Computed values

Calculations on Sr3Ga2P4 (Pnnm, #58) with r2SCAN meta-GGA yield a crystallographic density Dx of 3.86 g/cc, an energy relative to the most stable decomposition products of 25 meV per atom and a cohesive energy of the solid of 3.76 eV/atom. Experiment gives Sr3Ga2P4 (monoclinic, C2/c) a density of 3.931 g/cm³ (single crystal, 200 K, X-ray density). With r2SCAN+D4, we obtain for Sb2PoTe2 (R-3m, #166) a crystallographic density Dx of 6.95 g/cc and an energy relative to the most stable decomposition products of 19 meV per atom. With r2SCAN meta-GGA, we obtain for TiV2Ge2 (P4/mbm, #127) a crystallographic density Dx of 6.75 g/cc, an energy relative to the most stable decomposition products of 122 meV per atom, a cohesive energy of the solid of 4.78 eV/atom and a density of states at the Fermi level of 0.40 per eV per atom. Calculations on Sr2AuO2I (R-3m) with r2SCAN+rVV10 yield a calculated energy band gap of 2.75 eV. Calculations on AgBiOBr2 (P21/m, #11) with r2SCAN+rVV10 yield a heat of formation of -0.94 eV/atom. Calculations on Cs2BaOsO6 (Fm-3m, #225) with GLLB-SC yield a calculated offset of the lowest direct bandgap above the fundamental bandgap with the GLLB-SC functional of 0.01 eV. Calculations on Sc4Pt3Si2 (P-62m, #189) with r2SCAN meta-GGA yield a volume per atom of 17.4 Å³/atom. With DFT (PBE), we obtain for Hf2Ir5AlB2 (P4/mbm, #127) a heat of formation of -0.83 eV/atom. With DFT (PBE), we obtain for Na5Hf2F13 (C2/m, #12) a volume per atom of 13.9 Å³/atom. As measured, it has a volume of 13.40 Å³/atom (293 K, diffraction). Calculations on RbF3 (R-3m, #166) with r2SCAN+rVV10 yield a magnetic moment of 0.00 μB per atom. Calculations on CaCu3Ir4O12 (Im-3, #204) (double counting: following, kelvin: 600) with PBEsol+DMFT at 600 K, paramagnetic yield a calculated paramagnetic-phase band gap from dynamical mean-field theory of 0.0 eV, a DMFT mass renormalization of 1.0, a Sommerfeld coefficient γ per formula unit from DMFT of 46.6 mJ/(mol K²), a maximum persistent local moment μ_loc (one Cartesian component, paramagnetic DMFT) of 0.0 Bohr magnetons and a maximum DMFT instantaneous local moment √⟨m_z²⟩ of 0.27 Bohr magnetons. With r2SCAN meta-GGA, we obtain for Co5Ni3 (P63/mmc) a volume per atom of 10.7 Å³/atom. Calculations on NaScSe2 (R-3m) with an optimally tuned hybrid with spin-orbit coupling yield a calculated energy band gap of 2.65 eV. Calculations on HfPtGa (P63/mmc) (no spin) with r2SCAN meta-GGA yield a shear modulus of 58 GPa and a modulus of elasticity in tension of 156 GPa. With r2SCAN+U, we obtain for Ca2MnWO6 (P21/c, #14) a heat of formation of -2.79 eV/atom. Calculations on Tl3FeO6 (Ia-3, #206) with r2SCAN meta-GGA yield a magnetic moment of 0.00 μB per atom. Calculations on ScZr8Cd (P21/m, #11) with r2SCAN meta-GGA yield a volume per atom of 23.1 Å³/atom. With r2SCAN meta-GGA, we obtain for PaOs2Si2 (I4/mmm) a volume per atom of 16.6 Å³/atom. With r2SCAN meta-GGA, we obtain for Ca2RuCu (Amm2) a crystallographic density Dx of 4.40 g/cc, an energy relative to the most stable decomposition products of 185 meV per atom, a cohesive energy of the solid of 3.47 eV/atom and a density of states at the Fermi level of 0.45 per eV per atom. With r2SCAN meta-GGA, we obtain for Ti3Nb6Se (Cmcm) a volume per atom of 17.5 Å³/atom. Calculations on HoScS3 (R32) (gap: HSE06, wavelength: 589, thickness: 500) with an independent-particle absorption spectrum (PBE, shifted to HSE06's gap) yield an Abbe value of 9.1. With r2SCAN meta-GGA, we obtain for Sr2FeCuAs2F2 (Pccm, #49) a site magnetic moment (max.) of 3.04 Bohr magnetons, a magnetization of 0.00 T and a lowest energy among non-FM spin configurations, referenced to FM of -315.5 meV per magnetic atom. With r2SCAN meta-GGA, we obtain for EuIrSn2 (Cmcm, #63) a shear modulus of 42 GPa and a modulus of elasticity in tension of 107 GPa. Calculations on Zr4GeSb2 (I4/mcm, #140) with DFT (PBE) yield a magnetic moment of 0.00 μB per atom.